First-principles data

SOGGA11 predicts that NiSnP (F-43m) (remark: without LO-TO splitting) has a highest-frequency Γ mode without LO–TO splitting of 179 1/cm. DFT (PBEsol) predicts that magnesia (R3m) (cell parameters taken from ZnO) (remark: without LO-TO splitting) has a highest-frequency Γ mode without LO–TO splitting of 647 1/cm. In the lab, unstrained MgO (rocksalt, Fm-3m) shows a highest zone-centre phonon of 396 cm⁻¹ (single crystal, 300 K, infrared spectroscopic ellipsometry). DFT (PBEsol) gives the yttrium molybdenum oxide Y6MoO12 (R-3) (uniaxial strain ∥ [11-20]: +3%) (remark: without LO-TO splitting) a highest-frequency Γ mode without LO–TO splitting of 749 1/cm. PET-MAD-S 1.6 (machine-learned potential) predicts that Cd2HgZnSe3S (Pmm2) (remark: without LO-TO splitting) has a highest-frequency Γ mode without LO–TO splitting of 266 1/cm. DFT (PBEsol) gives aluminum tetraoxycarbide (Cmc21) (ε_biax = +0.5% in the (001) plane) (remark: without LO-TO splitting) a highest-frequency Γ mode without LO–TO splitting of 885 1/cm. r2SCAN meta-GGA gives the silver mercury tin sulfide Ag2HgSnS4 (I-42m) (uniaxial strain ∥ [001]: -1%) (remark: without LO-TO splitting) a highest-frequency Γ mode without LO–TO splitting of 334 1/cm. PET-OMat-S (machine-learned potential) predicts that Y2PdCdAl4 (Amm2) (remark: without LO-TO splitting) has a highest-frequency Γ mode without LO–TO splitting of 364 1/cm. DFT (PBEsol) predicts that L12 Au3Cu (ε_biax = -1% in the (110) plane) (remark: without LO-TO splitting) has a highest-frequency Γ mode without LO–TO splitting of 173 1/cm. DFT (PBEsol) predicts that the yttrium silver sulfide YAgS2 (P212121) (cell parameters taken from YAgSe2) (remark: without LO-TO splitting) has a highest-frequency Γ mode without LO–TO splitting of 310 1/cm. r²SCAN+D3(BJ) predicts that silyl bromide (Cmc21) (at 3 GPa) (remark: without LO-TO splitting) has a highest-frequency Γ mode without LO–TO splitting of 2354 1/cm. PET-MAD-S 1.6 (machine-learned potential) gives In3P2As (P-3m1) (remark: without LO-TO splitting) a highest-frequency Γ mode without LO–TO splitting of 236 1/cm. PET-OMat-S (machine-learned potential) predicts that Hg3S2Se (C2/c) (remark: without LO-TO splitting) has a highest-frequency Γ mode without LO–TO splitting of 343 1/cm.